[LDA] Co₃Ti₃Ge₂Si (#174), +3.6% strain applied along the [11̄00] axis: density of states N(E) averaged over approximately E_F ± 0.2 eV = 0.865 states/eV per atom
[PBE] Cr2PAs (P-6m2), at 4.5 GPa: a-axis length = 3.463 angstrom, c-axis lattice parameter = 5.513 angstrom, mass per unit volume = 6.087 g/cm³, average nearest-neighbour interatomic distance = 2.409 angstrom, shortest As–neighbor distance in the first coordination shell = 2.469 angstrom, maximum distance from As to its first-shell neighbors = 2.469 angstrom
[PBEsol] zirconium titanate (#119) (remark: without LO-TO splitting): highest optical phonon frequency at Γ = 660 1/cm [observed: ZrTiO4 (alloy, Pbcn): highest zone-centre phonon = 799 cm⁻¹ (Raman spectroscopy)]
[PBE] InSc₃N₄ (#221), (001) plane strained biaxially by -1.6%: mean atomic volume = 11.7 Å³/atom
[GLLB-SC] PbSi₂N₄ (#11): conduction-band effective mass = 0.41 m0
[MACE-MPA-0 (machine-learned potential)] AuGdSb₂ (#129): B_0 = 71 GPa
[PBE+D3(BJ)] GaB₃N₂P₂ (#44), (010) plane strained biaxially by -0.8%: strain energy E_s = 1.767 meV/atom, average in-plane stress (σ_xx + σ_yy)/2 (tensile > 0) = -2.539 GPa
[PBEsol] Cd₄MgO₅ (#82): formation energy per atom = -1.35 eV atom⁻¹